PBEsol run on PtZrP2 (space group P4/nmm) (remark: without LO-TO splitting) finished: highest optical phonon frequency at Γ = 334 1/cm
PET-MAD-S 1.6 (machine-learned potential) run on AlGa2Sb3 (space group P3m1, trigonal) (remark: without LO-TO splitting) finished: highest optical phonon frequency at Γ = 322 1/cm
PET-MAD-S 1.6 (machine-learned potential) run on VTaS5 (space group I4mm, tetragonal) finished: lowest zone-centre optic mode frequency (negative when imaginary) = -89.78 1/cm
r2SCAN run on Ni2Ag2Si2O7 (space group Ama2, orthorhombic) finished: magnetic moment = 0.31 Bohr magnetons per atom
HSE06@PBE run on trigonal Se (space group P3221), +2% biaxial strain in the (0001) plane finished: calculated lowest direct bandgap = 1.330 eV [lab value: unstrained Se (P3221): smallest direct gap 1.95 eV (at an unstated temperature)]
LDA run on B20 RuGe (space group P213) finished: volumetric mass density = 10.41 g/cc, avg. NN distance r_NN = 2.435 Å, lattice constant a = 4.804 Å, average Ge-site bond length (13 nearest neighbors) = 2.768 Å [lab value: a = 4.85 Å (cubic)]
PBE run on In2SeS (space group Pmn21, orthorhombic) finished: formation energy from the elements = -0.50 eV/atom
PBE+U run on MnZnTiO4 (space group P4122) finished: volume = 11.6 Å³ per atom
PBE+D3(BJ) run on BiTiO3 (space group R-3, rhombohedral) (remark: without LO-TO splitting) finished: highest optical phonon frequency at Γ = 656 1/cm
SevenNet-l3i5 (machine-learned potential) run on MnSi2 (space group I4/mmm, tetragonal) (remark: doubtful: it relaxed to a cell whose proportions differ from the given one's by over 8%) finished: volume = 11.9 Å³ per atom
PET-OMAD-S+D3(BJ) (machine-learned potential) run on Sb2SeTe2 (space group C2/m, monoclinic) finished: lowest zone-centre optic mode frequency (negative when imaginary) = 32.19 1/cm
PBE+D3(BJ) run on Pt3TaSe8 (space group P2/m, monoclinic), +3.6% (100) biaxial strain finished: longest center-to-vertex distance in the Se coordination polyhedron = 2.631 Å, out-of-plane strain normal to (100) = -5.311 %
PBE run on KAs4O6I (space group P6/mmm) finished: lattice constant a = 5.366 Å, c = 9.598 Å, volumetric mass density = 3.897 g/cc, avg. NN distance r_NN = 2.112 Å, shortest As nearest-neighbour distance = 1.842 Å, longest center-to-vertex distance in the As coordination polyhedron = 1.842 Å [lab value: a = 5.281, c = 9.169 Å (X-ray diffraction)]
PBE+D3(BJ) run on Cd2SSe (space group P3m1, trigonal) finished: energy relative to the Pmc21 ordering = 3.833 meV/atom
PET-OMat-S (machine-learned potential) run on CrMnO4 (space group Cmmm) finished: volume = 9.8 Å³ per atom [lab value: CrMnO4 (Cmcm): volume 12.84 Å³/atom (298 K, diffraction)]
PBEsol run on InScYN3 (space group Imm2, orthorhombic), strained +5.4% in shear between [001] and [100] finished: avg. NN distance r_NN = 2.233 Å, shortest N nearest-neighbour distance = 2.189 Å, longest center-to-vertex distance in the N coordination polyhedron = 2.614 Å
r2SCAN run on AgNaO4 (space group P2/m, monoclinic) (remark: doubtful: the average over energy may be far from the value at the Fermi level itself, and can even change the other way) finished: density of states within about 0.2 eV of the Fermi energy = 0.605 states/eV per atom
r2SCAN run on ScYGaN3 (space group Cm) (remark: doubtful: it includes the strain energy of another functional's geometry) finished: formation energy from the elements = -1.38 eV/atom
PET-OMAD-S (machine-learned potential) run on In4AlP5 (space group Cm) finished: formation energy from the elements = -0.27 eV/atom
MACE-MPA-0 (machine-learned potential) run on Pt3NiSi4 (space group Pm, monoclinic), -2.4% (001) biaxial strain finished: volume = 14.2 Å³ per atom
PBE run on layered CoLiO2 (space group R-3m, rhombohedral), +2% (0001) biaxial strain (remark: doubtful) finished: relative permittivity ε_r (electronic contribution, averaged over directions) = 8.855, directionally averaged long-wavelength refractive index = 2.976
PBE run on hexagonal BN (remark: doubtful: it includes the strain energy of another functional's geometry) finished: formation energy from the elements = -1.23 eV/atom [lab value: formation enthalpy -254.4 kJ/mol (hexagonal, 298 K)]
PET-OMAD-S (machine-learned potential) run on CaHf2W2S6 (space group P4/mmm) finished: bulk modulus = 99 GPa
rigid-ion Morse (force field) run on ZnSiO3 (space group C2/m, monoclinic) (remark: doubtful: it relaxed to a cell whose proportions differ from the given one's by over 8%) finished: volume = 10.8 Å³ per atom [lab value: ZnSiO3 (C2/c): volume 11.05 Å³/atom (diffraction)]